Formula	Symmetry	Case	Functional	Atomic volume [Å^3/atom]	observed
CrPt3 intermetallic	#139	AFM stacking of FM (110) layers	DFT (PBEsol)	14.4	CrPt3 (Pm-3m): volume 14.52 Å³/atom (diffraction)
CuAu-type GaInP2	-	-	r2SCAN meta-GGA	22.9	-
S2Sc3Se2	#12	under uniaxial strain of -2% in the [010] direction	PET-OMat-S (machine-learned potential)	22.2	-
Ga4Al3InAs6P2	Cm	-	PET-OMAD-S (machine-learned potential)	22.8	-